Simulation summary

In the lab, Na2SeO3 (monoclinic, P21/c) shows a density of 3.4 g/cm³. Na2SeO3 (space group No. 150) was studied in PBEsol, where its lattice constant a equals 5.592 angstrom, its c-axis length equals 6.324 angstrom, its theoretical density equals 3.354 g/cm³, its average nearest-neighbour interatomic distance equals 1.947 angstrom, its smallest first-neighbour distance of sodium equals 2.371 angstrom and its distance from Na to its farthest first-shell neighbor equals 2.489 angstrom. Within PBEsol, AgInSn (space group No. 107) is found to have a mean atomic volume of 22 Å³ per atom. Within PBE+D3, a sheet of CdSnS3 (biaxially strained in plane by +1.5%) (remark: doubtful) is found to have a workfunction of 6.5 eV. When MoN (phase not stated) is measured, the density is 9180 kg/m³. MoN (space group No. 194) was studied in r²SCAN, where its lattice constant a equals 2.850 angstrom, its c-axis length equals 11.40 angstrom, its theoretical density equals 9.103 g/cm³, its average nearest-neighbour interatomic distance equals 2.159 angstrom, its smallest first-neighbour distance of nitrogen equals 2.141 angstrom and its distance from N to its farthest first-shell neighbor equals 2.214 angstrom. L12 Fe3Ni was studied in PBEsol, where its total magnetic moment per atom equals 1.5 μB per atom. In2GaAlO6 (space group Cm) (+0.75% uniaxial strain along [010]) was studied in HSE06@PBE, where its calculated minimum vertical band gap equals 3.622 eV. Within PBE, Pd2Si (space group No. 225) is found to have a bulk modulus K of 160 GPa. Within PBE, VO (space group No. 166) (-0.5% uniaxial deformation along [0001]) is found to have an average lateral strain of 0.094 %. Within r²SCAN, HfZr3CN3 (space group No. 160) is found to have an E_f of -1.8 eV per atom. In the lab, PtFe (P4/mmm) shows a = 2.722, c = 3.7 Å (diffraction). In the lab, PtFe (tetraferroplatinum, tetragonal, P4/mmm) shows a density of 15.16 g/cm³. Within PBEsol, L10 PtFe is found to have a theoretical density of 15.45 g/cm³, an average nearest-neighbour interatomic distance of 2.663 angstrom, a lattice constant a of 2.689 angstrom, a c-axis length of 3.731 angstrom and a mean distance d_avg of the 12 nearest atoms from the Pt site of 2.672 angstrom. Within revTPSS, ZrSeS (space group No. 164) is found to have a D(E) averaged from about 0.4 eV below to about 0.4 eV above EF of 0.389 states/eV per atom. NbWSi4 (space group Amm2) (+2.4% biaxial strain in the (010) plane, other dimensions held) was studied in r²SCAN, where its average nearest-neighbour interatomic distance equals 2.627 angstrom, its smallest first-neighbour distance of silicon equals 2.590 angstrom and its distance from Si to its farthest first-shell neighbor equals 3.306 angstrom. ZrTi3Mo4Si8 (space group No. 5) was studied in MACE-MPA-0 (machine-learned potential) (remark: doubtful: it relaxed to a cell whose proportions differ from the given one's by over 8%), where its lowest Γ-point phonon frequency excluding acoustic modes (imaginary reported as negative) equals -70.56 cm-1. Within PET-OMat-S (machine-learned potential), NbMo (space group Cmmm) (remark: without LO-TO splitting) is found to have a highest Γ-point phonon frequency of 233 cm-1. α-CsPbI3 was studied in r²SCAN, where its calculated energy gap equals 1.7 eV. Within SevenNet-l3i5 (machine-learned potential), In2GaAl3N3As3 (space group No. 8) is found to have an E_f of -0.3 eV per atom. TaNb5AsP5 (space group No. 8) (under +0.75% shear between [001] and [010]) was studied in PBEsol, where its D(E) averaged from about 0.4 eV below to about 0.4 eV above EF equals 0.256 states/eV per atom, its strain-induced change in total energy equals 0.547 meV per atom and its shear component of the stress tensor equals 1.490 GPa. Within r²SCAN, Zr2CN (space group No. 156) is found to have an E_f of -1.6 eV per atom. Zr3Ge3N8 (space group No. 44) was studied in PBEsol, where its Debye temperature derived from elastic moduli equals 489.3 K. Within PBEsol, BaSrHgAs2 (space group No. 156) is found to have an E_f of -0.8 eV per atom. AgNiCuAl (space group No. 99) was studied in MACE-MPA-0 (machine-learned potential), where its second-order elastic constant C44 equals 74.80 GPa, its Poisson's ratio (Hill) equals 0.343, its speed of sound (longitudinal, polycrystalline) equals 4.614 km s⁻¹, its aggregate shear-wave velocity VS equals 2.258 km s⁻¹ and its Debye temperature derived from elastic moduli equals 316.6 K. Ni5Te8 (space group No. 12) was studied in PET-OMat-S (machine-learned potential), where its mean atomic volume equals 22 Å³ per atom. Mn6OF11 (space group No. 38) was studied in PBE+U, where its mean atomic volume equals 13 Å³ per atom. Within PBEsol, Ru3PtNi3Ge4 (space group P3m1) (-2.25% biaxial strain in the (0001) plane) is found to have a strain component in the direction normal to (0001) of 2.888 %. Within PBE, Ta2Re2S7Se (space group No. 156) is found to have a total magnetic moment per atom of 0.0 μB per atom. In experiments on InAs (F-43m), the shear modulus is 28 GPa and the Young's modulus is 74 GPa. Within GFN1-xTB (tight binding), WZ InAs is found to have a Hill-averaged shear modulus GH of 14.69 GPa, a Young's modulus (Voigt–Reuss–Hill average) of 40.35 GPa, a second-order elastic constant C11 of 73.52 GPa, a second-order elastic constant C12 of 44.42 GPa, a second-order elastic constant C13 of 37.97 GPa and a second-order elastic constant C33 of 90.98 GPa. YIn2N3 (space group No. 71) (biaxially strained by +1.6% in the (001) plane, cell otherwise fixed) was studied in PBE, where its calculated energy gap equals 0.2 eV. A sheet of SbI3 (biaxially strained in plane by -0.8%) was studied in LDA, where its ionization potential (IP) equals 6.0 eV. Within LDA, HfSnO4 (space group No. 115) is found to have an E_f of -2.9 eV per atom. Measurements on unstrained SiC (4-layer polytype, P63mc) find an electronic permittivity of 6.78 (along c, fit to measured refractive indices). 4H-SiC ((0001) in-plane biaxial strain of -3%) was studied in PBEsol, where its lowest Γ-point phonon frequency excluding acoustic modes (imaginary reported as negative) equals 186.9 cm-1 and its direction-averaged optical dielectric constant equals 7.131. Within r2SCAN+D3(BJ), ordered WS1.25Se0.75 (space group No. 8) (Cm configuration, 40% heteroatomic pairs) is found to have a calculated energy gap of 1.1 eV. Within MACE-MPA-0 (machine-learned potential), MgGeCSe (space group No. 160) is found to have a lowest Γ-point phonon frequency excluding acoustic modes (imaginary reported as negative) of 85.98 cm-1.